Simulation summary

According to r²SCAN+D4, lorándite TlAsS2 has a formation energy of -0.3 eV per atom.
At the AM05 level, skutterudite iridium triarsenide shows a formation energy of -0.4 eV per atom.
According to PET-MAD (a learned potential that was trained on r²SCAN), at its own relaxed structure and not DFT's, B2 RuGa in #221 has a formation energy of -0.3 eV per atom. When it is measured, the formation enthalpy is -70.8 kJ/mol (give or take 0.024, by direct synthesis calorimetry).
At the DFT-PBEsol level, Sr(NO3)2 (strontium nitrate) in #205 shows a formation energy of -1.2 eV per atom. When it is measured, the formation enthalpy is -975.9 kJ/mol (298 K).
At the DFT-PBEsol level, CeOs4P12 in Im-3 shows a formation energy of -0.7 eV per atom.
At the DFT-HSE06 level, o-silicon phosphide shows a formation energy of -0.2 eV per atom. Experimentally, SiP (Cmc21) has a formation enthalpy of -15 kcal/mol.
At the vdW-DF2 level, chalcocyanite (copper sulfate) shows a formation energy of -1.1 eV per atom. When it is measured, the formation enthalpy is -769.9 kJ/mol (orthorhombic, 298 K).
At the DFT (LDA) level, Ba2YInSe5 in Cmc21 shows a formation energy of -1.7 eV per atom.
According to HSEsol, YMnO3 (yttrium manganite) in #185 has a formation energy of -3.0 eV per atom.
According to DFT-PBE, Nowotny–Juza lithium zinc phosphide has a formation energy of -0.6 eV per atom.
At the DFT (LDA) level, orthorhombic silicon disulfide shows a formation energy of -0.7 eV per atom. In experiments on it, the formation enthalpy is -250.6 kJ/mol (298 K).
At the r²SCAN+rVV10 level, CaSiN2 in Pbca shows a formation energy of -1.5 eV per atom.
According to DFT-PBEsol, Cs3Cu2I5 in #62 has a formation energy of -1.0 eV per atom.
According to RPBE, CsSbSe2 in P21/c has a formation energy of -0.7 eV per atom.
At the rev-vdW-DF2 level, α-germanium selenide shows a formation energy of -0.2 eV per atom. When GeSe (Pnma) is measured, the formation enthalpy is -50.3 kJ/mol (298.15 K).
At the optB88-vdW level, Sm2Mn3Sb4S12 in #12 shows a formation energy of -0.9 eV per atom.